Q: What does GFN1-xTB (tight binding) give for Bi2Te3 (R-3m, no. 166)?
A: The volume is 30.2 Å³/atom.
In the lab, it shows a volume of 33.87 Å³/atom (diffraction).

Task: estimate the PBE result for RuSi2 (Fm-3m).
Answer: volume 15.3 Å³/atom

Task: estimate the rigid-ion Morse (force field) result for LiAlO2 (P41212) (-1.6% biaxial strain in the (001) plane).
Answer: volume 9.9 Å³/atom
In the lab, unstrained LiAlO2 (P41212) shows a volume of 10.43 Å³/atom (345 K, diffraction).

Task: estimate the PBE result for Ir (Im-3m, no. 229).
Answer: volume 15.1 Å³/atom
In experiments on Ir (Fm-3m), the volume is 14.15 Å³/atom (diffraction).

Q: What does PBEsol+D3(BJ) give for wurtzite ZnS (P6_3mc, no. 186) ((0001)-plane biaxial strain: -1%)?
A: The volume is 18.4 Å³/atom.
Experimentally, unstrained ZnS (P63mc) has a volume of 19.81 Å³/atom (diffraction).

Q: What does MACE-MPA-0 (machine-learned potential) give for RbKAu2 (Fm-3m, no. 225) (under 4 GPa)?
A: The volume is 28.4 Å³/atom.

Task: estimate the PBEsol result for CaH2 (Fm-3m, no. 225).
Answer: volume 12.9 Å³/atom
Experimentally, CaH2 (Pnma) has a volume of 12.25 Å³/atom (150 K, diffraction).

Q: What does PBEsol give for InAl2N3 (Cm, no. 8) ((010)-plane biaxial strain: +1%)?
A: The volume is 12.2 Å³/atom.

Q: What does PET-OMat-S (machine-learned potential) give for CdGe4Se2Te3 (I4mm, no. 107)?
A: The volume is 26.8 Å³/atom.

Task: estimate the PBEsol result for Co7Ni (Pmm2, no. 25) ((001)-plane biaxial strain: +1.5%).
Answer: volume 10.5 Å³/atom

Q: What does PBE give for Zr6NbGeO16 (C2, no. 5)?
A: The volume is 11.4 Å³/atom.

Q: What does PBEsol give for La2Au4CdGe (R-3m, no. 166)?
A: The volume is 22.1 Å³/atom.

Task: estimate the PET-OMat-S (machine-learned potential) result for CuZnPI (Pmm2) (at 1 GPa).
Answer: volume 23.4 Å³/atom

Q: What does r2SCAN give for ZnInAlO4 (Imma) (-1.5% uniaxial strain along [010])?
A: The volume is 11.0 Å³/atom.

Task: estimate the PBEsol result for CoNiCuAl (I-4m2, no. 119).
Answer: volume 11.2 Å³/atom

Q: What does optB88-vdW give for beta-MoSi2?
A: The volume is 13.7 Å³/atom.
When MoSi2 (I4/mmm) is measured, the volume is 13.42 Å³/atom (diffraction).

Task: estimate the SevenNet-l3i5 (machine-learned potential) result for HfZrNb2O8 (P422, no. 89).
Answer: volume 11.3 Å³/atom

Task: estimate the PBE result for hexagonal WO3 (P6/mmm).
Answer: volume 15.3 Å³/atom
As measured, it has a volume of 14.99 Å³/atom (diffraction).

Q: What does MACE-MPA-0 (machine-learned potential) give for Cr3Ge (Pm-3m, no. 221) ((111)-plane biaxial strain: -0.75%)?
A: The volume is 12.2 Å³/atom.

Q: What does r2SCAN give for Co2Si (P-62m, no. 189) (under 5 GPa) (remark: doubtful)?
A: The volume is 10.8 Å³/atom.
Experimentally, Co2Si (Pnma) at ambient pressure has a volume of 10.89 Å³/atom (diffraction).

Q: What does AM05 give for LaIrSi3 (I4mm, no. 107) ((110)-plane biaxial strain: -2.25%)?
A: The volume is 17.2 Å³/atom.
Measurements on unstrained LaIrSi3 (I4mm) find a volume of 17.99 Å³/atom (diffraction).

Q: What does PBEsol give for BaSrTa2O6 (P4/mmm, no. 123) (-1.6% uniaxial strain parallel to [100])?
A: The volume is 13.2 Å³/atom.

Task: estimate the PBEsol result for KScSn2O6 (P4/mmm, no. 123).
Answer: volume 12.7 Å³/atom

Task: estimate the PET-MAD-S 1.6 (machine-learned potential) result for Ni4B3 (Pnma).
Answer: volume 8.2 Å³/atom
When it is measured, the volume is 8.36 Å³/atom (diffraction).